HfTi2N3 (I4/mmm), (100) in-plane biaxial strain of +2.4% by DFT-PBE → V/N 10.8 A^3/atom
L10 iron palladium by DFT-r2SCAN → net magnetic moment μ 1.74 μB per atom [measured: FePd (alloy, Fm-3m): saturation moment per atom 1.685 μB (magnetic induction)]